First-principles data

We ran GGA-PBE on wurtzite indium(III) arsenide [No. 186] and found that its crystallographic density D_x is 5.323 g/cm^3, its avg. NN distance r_NN is 2.676 angstrom, its lattice parameter a is 4.365 angstrom, its unit-cell parameter c is 7.172 angstrom and its average distance from the As site to its 4 nearest neighbors is 2.679 angstrom. In experiments on it, a = 4.274 Å (wurtzite). In experiments on InAs (F-43m), the density is 5.68 g/cm³ (300 K). When a sheet of FeI2 (+2% uniaxial strain along a shortest lattice vector) is calculated with GGA-PBEsol, the avg. NN distance r_NN is 2.758 angstrom, the vertical height h between the lowest and highest atoms is 3.186 angstrom, the minimum first-shell distance around Fe is 2.758 angstrom, the first-shell Fe bond distance (max.) is 2.782 angstrom and the in-plane transverse strain is -0.464 %. We ran GGA-PBEsol on orthorhombic BWO [No. 64] (+2% [001] uniaxial strain) (remark: doubtful) and found that its harmonic average of the effective mass of holes over crystal directions is 1.859 m₀. When a 2D sheet of Mo1 S2 Se2 Sn1 is calculated with rev-vdW-DF2, the heat of formation is -0.32 eV per atom. When InAlSb2 [P-4m2] is calculated with RPBE+D3 (remark: without LO-TO splitting), the highest phonon wavenumber at q = 0 (without LO–TO splitting) is 307 cm^-1. When trigonal C2 Si1 Ti1 [No. 156] is calculated with GGA-PBEsol (remark: doubtful), the mean clamped-ion dielectric constant is 15.33 and the polarization-averaged long-wavelength refractive index is 3.915. We ran revPBE on alpha-CsCl [Pm-3m] and found that its calculated VBM–CBM gap is 5.14 eV. In experiments on it, the band gap is 8.3 eV. We ran GGA-PBE on CrSb2 [Pnn2] and found that its total magnetic moment per atom is 0.00 Bohr magnetons per atom. As measured, CrSb2 (I4/mcm) has a saturation moment per atom of 0.4 μB (saturation moment).